According to r²SCAN+D4, PtS2 (space group R-3m) has a magnetic moment per atom of 0.00 μB/atom.
At the HSE06 level, TiTaIrPtGe2 (space group Pmm2, orthorhombic) shows a theoretical Eg (direct) of 1.79 eV, a density of 11.99 g/cm3 and an E_hull (compound itself excluded from the hull) of 28 meV atom⁻¹.
At the HSE06 level, GaAl3O6 (space group Pna21) shows a theoretical band gap Eg of 5.93 eV. Experimentally, GaAl3O6 (alloy, R-3c) has a band gap of 7.88 eV (film, XPS energy-loss onset).
At the r2SCAN level, Be2NiO3 (space group Cmc21, orthorhombic) shows a theoretical Eg (direct) of 2.06 eV.
According to r2SCAN, Li2ZnSeS (space group P3m1, trigonal) has a V/N of 17.8 A^3/atom.
At the r2SCAN level, the (0 1 0) ScHf2TaO8 surface (space group Immm, orthorhombic) shows a surface energy γ of 1.02 J/m2.
According to r2SCAN, the (001) surface of Hf2TiIr3Zn3 (space group Cmcm) has an E_vac − EF of 4.17 eV.
According to Boltzmann equation in r²SCAN, with Al's mass set to 9, Al2GeSe (space group I-42d) (temperature: 300, mass of: Al, mass: 9.0) has a share of κ_lat due to interband phonon tunnelling at 300 K (r2SCAN, Boltzmann equation, mass substitution on one element) of 1.00 %, a r2SCAN BTE 4ph share of heat-carrying phonon scattering at T = 300 K with mass substitution on one element of 8.0 %, a Λ50 at 300 K (phonon BTE, r2SCAN, mass of one element changed) of 201.0 nm, a lattice thermal conductivity along the a axis at 300 K from the Boltzmann transport equation in r2SCAN with the atomic mass of one element changed of 34.93 W/(m K), a κl,b (300 K, BTE, r2SCAN, mass substitution on one element) of 34.93 W/(m K) and a phonon thermal conductivity in the c direction at 300 K from the BTE with r2SCAN force constants and one element assigned a different mass of 30.51 W/(m K).
At the r2SCAN level, TmZr6N8 (space group Fm-3m, cubic) shows an E_form of -1.83 eV/atom.
According to PBEsol, the (10-17) Ti2BS surface (space group R-3m, rhombohedral) has a surface energy γ of 1.59 J/m2.
According to HSE06, Li2Ca4SbAsO2 (space group P4/mmm) (carriers: both) has a HSE06 electron effective mass along the lightest direction of 0.14 m0, a largest principal electron effective mass (HSE06) of 0.39 m0, an assured DOS mass md* for electrons from HSE06 of 0.26 m0, a HSE06 Fermi surface complexity factor for electrons of 1.1, an assured Fermi surface complexity factor for electrons from HSE06 of 1.1 and a min[E_CB2(k) − E_CB1(k)] for k near the CBM (HSE06) of 1.31 eV.
According to r2SCAN, La3Al2I4 (space group P-3m1, trigonal) has a density of 4.84 g/cm3, an E_hull (compound itself excluded from the hull) of 21 meV atom⁻¹, an atomisation energy per atom of 3.97 eV/atom and a N(EF) of 0.49 per eV per atom.
According to G0W0@r²SCAN, Ni2GeSi (space group P21/m, monoclinic) has an excited-electron lifetime at 2 eV from one-shot GW of 10.1 fs, an electron inelastic mean free path λ at 2 eV in the G0W0 approximation of 7.7 nm, an electron inelastic mean free path λ at 5 eV in the G0W0 approximation of 1.9 nm, a quasihole lifetime at 2 eV from one-shot GW of 10.8 fs and an inelastic mean free path (IMFP) of 2 eV holes from G₀W₀ of 1.3 nm.
According to r2SCAN, Zn2GeS4 (space group I-42m) has an E_form of -0.73 eV/atom.
According to r2SCAN, TcRu (space group Pmma, orthorhombic) (spin-orbit: if heavy) has a logarithmic average phonon frequency ω_log of 21.9 meV, a clean-limit λL (r2SCAN, SOC-corrected where applicable) of 33 nm, a coherence length ξ of the defect-free superconductor from r2SCAN, with any correction for spin-orbit interaction of 89 nm, a relative width of the superconducting gap distribution on the Fermi surface in r2SCAN, with any spin-orbit coupling correction of 51 % and an electron–phonon coupling constant times mean square phonon energy (r2SCAN, including any spin–orbit correction) of 346 meV².
At the r²SCAN+rVV10 level, monoclinic Y2WO6 shows a shear modulus μ of 81 GPa and a Young's modulus E of 210 GPa.
At the r²SCAN+rVV10 level, Ac3S4 (space group I-43d, cubic) shows a density of 7.34 g/cm3, an E_hull (compound itself excluded from the hull) of 22 meV atom⁻¹, an atomisation energy per atom of 5.85 eV/atom and a N(EF) of 0.91 per eV per atom.
At the Boltzmann equation in PET-OMat, on a structure that the potential relaxed and DFT didn't level, CuPtO2 (space group Pmna) (temperature: 300, grain: 50) shows a direction-averaged lattice thermal conductivity at 300 K from the phonon BTE with a machine-learning interatomic potential of 26.67 W/(m K), a largest eigenvalue of the κl tensor at 300 K (MLIP + BTE) of 33.83 W/(m K), a smallest principal value of the MLIP-based BTE lattice thermal conductivity tensor at 300 K of 18.17 W/(m K), an anisotropy factor κ_lat(max)/κ_lat(min) at T = 300 K from the BTE with MLIP force constants of 1.86, a direction-averaged LTC in the isotopically pure limit at 300 K (MLP-based phonon BTE) of 27.07 W/(m K) and an average phonon linewidth-to-frequency ratio at 300 K from the Boltzmann transport equation with a machine-learned interatomic potential of 1.21 %.
At the r2SCAN level, Mo2Tc (space group P42/mmc, tetragonal) shows a Fermi-surface variation of the superconducting energy gap Δ calculated with r2SCAN of 24 %, a r2SCAN superconducting coherence length in the clean limit of 12 nm, an intrinsic London penetration depth calculated with r²SCAN of 66 nm, a λep⟨(ħω)²⟩ with the r²SCAN functional of 447 meV² and a logarithmic average phonon frequency ω_log in r2SCAN of 17.4 meV.
According to r2SCAN, Nb7VC8 (space group Fm-3m) has a compression modulus of 299 GPa.
According to r2SCAN, Pa2HfSnN4 (space group P4/mmm, tetragonal) has an E_form of -1.47 eV/atom.
According to r2SCAN, the (10-14) Ca6FeN5 surface (space group R3c, rhombohedral) has a surface energy γ of 0.76 J/m2.
According to Boltzmann equation in r²SCAN, GeRe2O6 (space group Pbcn, orthorhombic) (remark: without scattering by spins) has a max/min LTC anisotropy at 300 K (DFT-r2SCAN + BTE) of 1.71, a lattice contribution to the thermal conductivity along the least conducting axis at 300 K, calculated by solving the BTE with the r²SCAN functional of 18.55 W/(m K) and an avg. lattice thermal conductivity (LTC) at 300 K with the r2SCAN meta-GGA of 24.8 W/(m K).
According to r2SCAN, the (1 0 1) LiFePtO4 surface (space group Imma, orthorhombic) has an ionisation energy of 4.43 eV.
According to Boltzmann equation in r²SCAN, ZnSi7P2 (space group I-4m2) (temperature: 300, grain: 20) has a r2SCAN BTE lattice thermal conductivity at 300 K, averaged over x, y and z of 39.66 W/(m K), a lattice contribution to the thermal conductivity along the least conducting axis at 300 K, calculated by solving the BTE with the r²SCAN functional of 21.61 W/(m K), a max/min LTC anisotropy at 300 K (DFT-r2SCAN + BTE) of 2.25, a mean relative spectral width of the phonon modes at 300 K from Boltzmann transport theory at the r²SCAN level of 0.44 %, a wave-like tunneling fraction of the lattice thermal conductivity at 300 K from the Boltzmann transport equation with r2SCAN of 0.36 % and an average lattice thermal conductivity at 300 K for a grain size of 20 nm (r2SCAN) of 6.96 W/(m K).
At the r2SCAN level, LaCu3Sc2O6 (space group P-62m, hexagonal) shows a V/N of 14.0 A^3/atom.
According to DD-r²SCANH with spin-orbit coupling, Cu2WS4 (space group P-42c) has a minimum direct energy gap less the fundamental gap with the dielectric-dependent hybrid DD-r²SCANH of 0.23 eV.
At the r2SCAN level, the (1 1 1) CoNi2Ga7 surface (space group I4/mmm, tetragonal) (spin-restricted) shows an E_vac − EF of 4.30 eV.
According to Boltzmann equation in r²SCAN, Si7S4 (space group I-42m) (temperature: 300) has an avg. lattice thermal conductivity (LTC) at 300 K with the r2SCAN meta-GGA of 6 W/(m K), a lattice contribution to the thermal conductivity along the least conducting axis at 300 K, calculated by solving the BTE with the r²SCAN functional of 5.46 W/(m K), a max/min LTC anisotropy at 300 K (DFT-r2SCAN + BTE) of 1.28, a mean relative spectral width of the phonon modes at 300 K from Boltzmann transport theory at the r²SCAN level of 1.23 % and a wave-like tunneling fraction of the lattice thermal conductivity at 300 K from the Boltzmann transport equation with r2SCAN of 2.37 %.
At the HSE06 level, PbBi4Mg2Ti3O15 (space group P1, triclinic) shows a magnetic moment per atom of 0.00 μB/atom.
According to r²SCAN+rVV10, ZnIn2SnP4 (space group Pmn21, orthorhombic) has a shear modulus μ of 38 GPa and a Young's modulus E of 96 GPa.
At the r2SCAN level, the (1 0 1) CuSi2BAs4 surface (space group I-4, tetragonal) (remark: may be polar) shows a surface energy γ of 0.93 J/m2.